Computed values

crystal	space group	case	theory	remark	result	lab value
B27 TiSi	-	-	PBE	-	electronic density of states near the Fermi level (within about 0.2 eV) 0.294 states/eV per atom	-
PtS2	P-3m1, #164	2D slab, number of layers: 4	HSEsol	-	electron affinity χ 4.9 eV	-
Au2In2SnSb	Amm2, #38	-	r2SCAN	-	mass density 9.622 g/cc; nearest-neighbor distance averaged over all atoms 2.861 Å; unit-cell edge length a 4.725 Å; cell length b 9.489 Å; c 13.30 Å; mean Sn–neighbor distance (4 nearest neighbors) 2.908 Å	-
KNaSe	F-43m, #216	-	r2SCAN	-	volume 32 Å^3/atom	KNaSe (Pnma): volume 28.00 Å³/atom (diffraction)
Pt	Fm-3m	(111) surface, 6.9 Å film	PBE	-	surface energy per unit area 1.6 J/m^2	Pt (Fm-3m): mean surface energy 2.28 J/m² (polycrystal)
Ga4Te2SeS	P3m1, #156	neutral Ga-on-Te antisite defect (site 1 of 2), 32-site supercell, all Δμ = 0 relative to the elemental phases	PBE+D3	doubtful: it includes the strain energy of another functional's geometry	ΔEf 1.9 eV	-
Al2InP2As	Cm, #8	-	HSEsol	-	calculated energy gap 2.0 eV	-
Mg5ZnO6	C2/m, #12	substitutional P impurity at the O site (next to 4 Mg and 2 Zn), 1 in every 12 substituted	r2SCAN	-	ΔE_sub 8.5 eV	-